We ran r²SCAN on ThNi2Ge2 (I4/mmm) and found that its volume is 17 Å³ per atom.
When CuAl2-type NiTa$_2$ is calculated with r²SCAN+rVV10, the volume is 15 Å³ per atom. As measured, it has a volume of 15.69 Å³/atom (diffraction).